Simulation summary

WC run on orthorhombic silver indium sulfide finished: computed smallest direct gap = 0.403 eV [measured: band gap = 1.98 eV (300 K, polarized electroreflectance)]
HSE06@PBE run on alpha-MgCl2 in R-3m, sheet, 4 layers finished: computed smallest direct gap = 7.123 eV [measured: bulk MgCl2 (R-3m): band gap = 9.2 eV]
HSEsol run on brookite (titanium dioxide), (010) facet, 13.9 Å slab finished: computed smallest direct gap = 3.659 eV [measured: bulk TiO2 (brookite, Pbca): band gap = 3.2 eV]
HSE06@PBE run on GeSiO4 in C2221, no. 20 finished: computed smallest direct gap = 6.142 eV
PBE run on sodium chloride (NaCl), (001)-oriented film, approx. thickness 14 Å, Li instead of the outermost Na finished: computed smallest direct gap = 5.119 eV
HSE06 run on θ-aluminum oxide in C2/m, no. 12, (100) facet, 5.8 Å slab finished: computed smallest direct gap = 5.900 eV [measured: bulk Al2O3 (hR10, R-3c): band gap = 8.7 eV (ceramic, >99% purity)]
r2SCAN+D4 run on Al2BN3 in Cmc21, no. 36, (100) facet, 8.9 Å slab finished: computed smallest direct gap = 3.212 eV
PBE run on Al2PSb in R3m finished: computed smallest direct gap = 0.326 eV
HSE06@PBE run on Ca2NI in R-3m, no. 166, (11-20) facet, 3.8 Å slab finished: computed smallest direct gap = 2.286 eV
r2SCAN+rVV10 run on indium antimonide-I, (110) facet, 9.4 Å slab finished: computed smallest direct gap = 0.980 eV [measured: bulk InSb (sphalerite, F-43m): band gap = 0.17 eV (300 K, direct)]
PBE+D3 run on Mg2CdO3 in P-3m1, (10-10) surface, 5.4 Å film (remark: doubtful: the gap is so narrow that the bands may be crossed or inverted) finished: computed smallest direct gap = 0.090 eV
HSE06@PBE run on WMo2S2Se4 in Cm, no. 8, 2D sheet, 1L finished: computed smallest direct gap = 2.185 eV
LDA run on 2H-tin disulfide finished: computed smallest direct gap = 1.464 eV [measured: smallest direct gap = 2.88 eV (CdI2 type (C6), direct transition, optical absorption)]
PBE0@PBE run on La2CdSnO6 in P21/c, no. 14 finished: computed smallest direct gap = 3.456 eV
HSE06 run on Sc3InAlN5 in Imm2, no. 44, (010) facet, 6.7 Å slab finished: computed smallest direct gap = 2.071 eV
HSE06@PBE run on Ga5P2As3 in Imm2, no. 44, (100) facet, 7.9 Å slab finished: computed smallest direct gap = 1.692 eV [measured: bulk GaAs0.6P0.4 (alloy, F-43m): band gap = 1.91 eV (300 K)]
PBE run on Sc4AlN5 in Immm, no. 71, (010) facet, 6.7 Å slab finished: computed smallest direct gap = 0.474 eV
HSE03 run on Al6P3As2Sb in C2, no. 5 finished: computed smallest direct gap = 1.668 eV
PBE0@PBE run on silicon diselenide (SiSe2) in I-42d, no. 122 finished: computed smallest direct gap = 4.195 eV
HSEsol run on InGaBP3 in P3m1, no. 156, (11-20) facet, 5.6 Å slab finished: computed smallest direct gap = 0.749 eV
HSE06@PBE run on ZrPtS2Se2 in Pm, no. 6, 2D sheet, 2-layer stack finished: computed smallest direct gap = 1.510 eV
r2SCAN run on KNaI2 in R-3m, no. 166, (11-20) facet, 9.4 Å slab finished: computed smallest direct gap = 4.176 eV
HSE06 run on HfPtSSe3 in Pm finished: computed smallest direct gap = 1.154 eV
PBEsol run on monoclinic KO3Cl in P21/m, no. 11 finished: computed smallest direct gap = 5.385 eV [measured: band gap = 8.0 eV (reflection and photoemission yield spectra)]